Calculated properties

At the PBEsol level, wurtzite-derived MoN4Zn3 ((001) in-plane biaxial strain of -3%, no out-of-plane cell relaxation) shows a mean in-plane stress σ∥ (positive = tensile) of -12.45 GPa.

At the r2SCAN level, Cu2O5Sc2Sr3Te2 (I4/mmm) shows a formation energy from the elements of -2.55 eV per atom.

According to HSE06+D3(BJ), 1T-Se2V (+4.5% [1-100]/[11-20] shear strain) (remark: doubtful: the cells may be in different spin or electronic states, so their differences needn't come from the stated change) has a near-Fermi-level density of states (DOS, window half-width ≈ 0.2 eV) of 0.167 states/eV per atom, a spin polarization around the Fermi energy of 39.86 %, a maximum local spin moment of 1.430 μ_B, an E_strained − E_unstrained of -32.19 meV per atom and a shear component of the stress tensor of -1.116 GPa.

At the HSE06 level, CdF4In2 (I4/mmm) (+1.2% isotropic strain within the (001) plane) shows a calculated Eg^dir of 1.919 eV.

According to r2SCAN, GeO4Pt (Cmmm) has a volume per atom of 10.2 Å³ per atom.

According to r2SCAN, Al2Co (Fm-3m) has a near-Fermi-level density of states (DOS, window half-width ≈ 0.4 eV) of 0.580 states/eV per atom.

At the MACE-MPA-0 (machine-learned potential) level, Pd2Si (P4/nmm) shows a bulk modulus K of 166 GPa.

At the r2SCAN+D4 level, In3AlPAs3 (R3m) (-1.5% uniaxial strain along [1-100]) shows a calculated band gap Eg of 0.75 eV.

At the PBEsol level, Mo6Ta4TiZr (C2/m) (remark: without LO-TO splitting) shows a top zone-centre optical mode of 255 1/cm.

At the rVV10 level, TiTeSe2S2 (P-1) (remark: doubtful: the gap is so narrow that the bands may be crossed or inverted) shows a calculated band gap Eg of 0.09 eV.

According to PET-MAD-S 1.6+D3(BJ) (machine-learned potential), K2GaH5 (P4/mmm) (on the lattice of K2AlH5) has a lowest Γ-point phonon frequency excluding acoustic modes (imaginary reported as negative) of 96.95 1/cm.

At the PBEsol level, Al4N3P (Cm) shows a largest normal-mode wavenumber at the simulation cell's Brillouin-zone center of 640.1 1/cm.

According to MACE-MPA-0 (machine-learned potential), BeMgSe3Zn (P3m1) has a bulk modulus K of 59 GPa.

According to PBEsol, AlLaMgY (F-43m) has a volume per atom of 26.0 Å³ per atom.

According to PBEsol, CaGeTe2 (Pm) (remark: without LO-TO splitting) has a top zone-centre optical mode of 194 1/cm.

At the r2SCAN+rVV10 level, LaCoAl5 (P4/mmm) shows a calculated band gap Eg of 0.00 eV.

At the GW (G0W0 from r2SCAN) level, InAlSe3 (Cc) shows a calculated band gap Eg of 2.55 eV.

As measured, Hf3N4 (I-43d) has a band gap of 1.8 eV (at an unstated temperature, by x-ray absorption and emission). According to QSGW, c-Hf3N4 has a calculated Eg^dir of 2.051 eV.

At the LAK level, BLaRh2Zn2 (P4/mmm) shows a near-Fermi-level density of states (DOS, window half-width ≈ 0.2 eV) of 0.304 states/eV per atom.

Experimentally, B2Mg (P6/mmm) has a volume of 9.68 Å³/atom (diffraction). At the PET-OMat-S (machine-learned potential) level, AlB2-type B2Mg (P6/mmm) shows a volume per atom of 9.6 Å³ per atom.

According to rVV10, S4Se2Ti2Zr (P3m1) (+1% isotropic strain within the (0001) plane) has a lowest Γ-point phonon frequency excluding acoustic modes (imaginary reported as negative) of 22.93 1/cm.

When La2O3 (C-form, Ia-3) is measured, the optical gap is 5.6 eV (film, onset of strong absorption, UV absorption edge). At the r2SCAN+D3(BJ)-ATM level, La2O3 (Pnma) shows a calculated Eg^dir of 3.160 eV.

At the r2SCAN level, InZr3 (I4/mmm) shows a lowest Γ-point phonon frequency excluding acoustic modes (imaginary reported as negative) of 123.8 1/cm, a phonon-limited in-plane resistivity ρab at 300 K of 33.12 μΩ cm, a c-axis ρe-ph at 300 K of 105.3 μΩ cm, an electron-phonon coupling constant λ of 0.497 and an electron MFP at 300 K of 3.659 nm.

At the PBEsol level, Sc4Ga3Si5 (Cm) shows a volume per atom of 16.7 Å³ per atom.

According to mBEEF, CdZnSnSe4 (I-4) has a mh* (harmonic average over directions) of 0.402 m₀.

At the HSE06 level, AsGaSZn (R3m) shows a volume per atom of 21.5 Å³ per atom.

At the PBEsol level, InPdSb (Fmmm) shows a ρ of 9.215 g/cc, an average nearest-neighbor distance of 2.846 Å, an a of 5.715 Å, a unit-cell edge length b of 9.201 Å, a lattice parameter c of 9.403 Å and a mean Pd-site bond distance (CN = 10) of 2.853 Å.

At the PBEsol level, CdMgPbSe4Zn (I-4) (+1% strain applied along the [110] axis) shows a volume per atom of 28.2 Å³ per atom.

At the r2SCAN level, CdCsO4RbZr (I-4) shows a ρ of 4.742 g/cc, an average nearest-neighbor distance of 2.247 Å, an a of 6.197 Å, a lattice parameter c of 8.864 Å, a mean Rb–neighbor distance (4 nearest neighbors) of 3.004 Å and a mean Cs–neighbor distance (4 nearest neighbors) of 2.939 Å.

According to PBEsol+DMFT, HfMo2N2 (Immm) (in the unit cell of HfTi2N2) has a largest long-lived d-shell local moment in the paramagnetic state of 0.076 μ_B, a largest equal-time local magnetic moment of any d shell of 1.738 μ_B and a ratio of the quasiparticle effective mass to the band mass of 1.110.

When CuGaS2 (I-42d) is measured, the band gap is 2.43 eV (chalcopyrite). At the r2SCAN level, chalcopyrite CuGaS2 shows a calculated band gap Eg of 1.26 eV.

At the MACE-MPA-0 (machine-learned potential) level, AgBaP3Si2 (P21/m) (remark: without LO-TO splitting) shows a top zone-centre optical mode of 394 1/cm.